Calculated properties

formula & space group & system & method & result & observed \\
\hline
As3Au4PSr4 & Imm2, #44 & ε_biax = -1% in the (001) plane & HSE06 & longest As–neighbour distance in the first coordination sphere 2.509 Å; strain perpendicular to the (001) plane 0.589 % & - \\
In2MgO4 & Fd-3m, #227 & in the unit cell of CdIn2O4 & r2SCAN & mean nearest-neighbour distance 2.150 Å; Mg-site bond length averaged over the 4 nearest neighbours 2.119 Å & - \\
ordered Ga0.2Al0.8N & Imm2, #44 & - & r2SCAN & theoretical min. direct gap 3.781 eV & - \\
ordered Ge0.5Si0.5O2 & Cmmm, #65 & (010) biaxial strain, ε_∥ = +1.6%, ε_⊥ = 0 & HSE06 & theoretical min. direct gap 4.764 eV & - \\
Mg2S3Te2Zn3 & R3m, #160 & ε_[1-100] = -1%, uniaxial & HSE06 & theoretical min. direct gap 1.516 eV; strain energy per atom 0.523 meV per atom; uniaxial stress (tension positive) -0.676 GPa & - \\
CHfSTa & P-6m2, #187 & - & PBEsol & room-temperature resistivity 25 uOhm cm & - \\
AsMn2 & P4/nmm, #129 & ε_[100] = +3%, uniaxial & PBEsol & net magnetic moment μ 1.6 μB/atom & - \\
Mg3Zn2O5 & R-3m & -0.8% biaxial strain in the (0001) plane & r2SCAN & isotropic average of the lattice thermal conductivity tensor at room temperature 11.95 W m-1 K-1; κ_ph(300 K) perpendicular to the c axis 13.99 W m-1 K-1; c-axis component of the lattice thermal conductivity tensor at room temperature 7.862 W m-1 K-1; average lattice thermal conductivity of the isotopically pure crystal at room temperature 12.35 W m-1 K-1 & - \\
GeSc & Cmcm, #63 & - & r2SCAN & unit-cell edge length a 4.009 Å; lattice parameter b 10.09 Å; c lattice constant 3.770 Å; ρ 5.124 g cm⁻³; mean nearest-neighbour distance 2.687 Å & a = 4.007, b = 10.06, c = 3.762 Å (powder, diffraction, on the paper's own axes) \\
S4Sc2Ti & Cmmm, #65 & - & WC & mean atomic volume 19 Å³ per atom & - \\
AlLa4Mg & P4/mmm, #123 & - & BEEF-vdW & mean atomic volume 32 Å³ per atom & - \\
In2BP3 & Imm2 & - & PBEsol & mean atomic volume 20 Å³ per atom & - \\
Al4BSb5 & R3m & - & r2SCAN & lowest q = 0 optical phonon frequency ν_opt (minus sign if imaginary) 39.16 cm^-1 & - \\
LaYAl2In2 & P-3m1 & on the lattice of LaYZn2In2 & PBEsol & DOS within ~0.2 eV of E_F 0.499 states/eV per atom; isotropically averaged Drude plasma energy 3.897 eV; bare in-plane plasma frequency ω_p,ab 3.501 eV; Drude plasma energy ħω_p along the c axis 4.586 eV; orientation-averaged ρλ product 17.83 10⁻¹⁶ Ω m²; ρλ figure of merit for basal-plane transport 22.01 10⁻¹⁶ Ω m² & - \\
AlIn6P7 & R3m, #160 & - & PBEsol & lowest q = 0 optical phonon frequency ν_opt (minus sign if imaginary) 31.07 cm^-1 & - \\
Cl6Cs2Ti & P-3m1, #164 & - & r2SCAN & mean atomic volume 30 Å³ per atom & Cl6Cs2Ti (Fm-3m): volume 29.64 Å³/atom (diffraction) \\